First-principles data

Compound; Space group; Case; Theory; Remark; Result; experiment
In5AlAs4P2; P1, No. 1; -; DFT (r2SCAN); -; m_e* 0.06 m₀; -
Hf2TiS2Se4; P-3m1, No. 164; -; r2SCAN+D3(BJ); -; "unit cell dimension a 3.648 Å; unit cell dimension c 18.05 Å"; -
VSnPt2Se8; C2/m, No. 12; sheet, 1 layer thick; hybrid DFT (HSE06); doubtful: it includes the strain energy of another functional's geometry; ΔH_f -0.49 eV per atom; -
TaIrSi; Pnma, No. 62; -; vdW-DF-C09; -; average DOS within approximately ±0.4 eV of the Fermi level 0.314 states/eV per atom; -
FeZn2(0 0 1) surface; I41/amd, No. 141; slab thickness = 21.8 Å; WC; -; total magnetic moment per atom 0.73 μB per atom; -
2H-YCuO2; P63/mmc; Ge substituting for Cu, 1 in 8; DFT (r2SCAN); -; substitutional energy 0.91 eV; -
columbite-type SnO2; -; -; DFT (r2SCAN); -; "unit cell dimension a 4.732 Å; unit-cell edge length b 5.743 Å; unit cell dimension c 5.238 Å"; a = 4.714, b = 5.727, c = 5.214 Å (powder, X-ray diffraction, on the paper's own axes)
thortveitite-type In2Si2O7; -; -; DFT-LDA; doubtful: it includes the strain energy of another functional's geometry; ΔH_f -2.54 eV per atom; -
ordered In0.4Ga0.6P0.8As0.2(1 0 0) surface; Imm2, No. 44; slab thickness = 8.0 Å; MS0; -; ionization energy 5.31 eV; -
SrCo2N2(1 0 0) surface; I4/mcm, No. 140; slab thickness = 6.0 Å; hybrid DFT (HSE06); -; ionization energy 2.99 eV; -
Zn3AsPO8; P1; -; DFT (r2SCAN); -; "E_onset (α = 10 μm⁻¹) 4.934 eV; optical reflectance for 589 nm light 8.581 %; optical constant n at 589 nm 1.829; optical extinction coefficient at a wavelength of 589 nm 0.000; optical constant n at 193 nm 1.994; optical extinction coefficient at a wavelength of 193 nm 0.332"; -
ordered Hf0.75Zr0.25S1.25Te0.75; Pm, No. 6; I_Te (next to 2 Hf and 1 Zr), 1 out of 6; r2SCAN+D3(BJ); doubtful: the moment doesn't fit the electron count, so bands are partly filled on this k-mesh; "net magnetic moment of the simulation cell (spin only) 0.568 Bohr magnetons; highest spin moment of any atom 0.142 Bohr magnetons"; -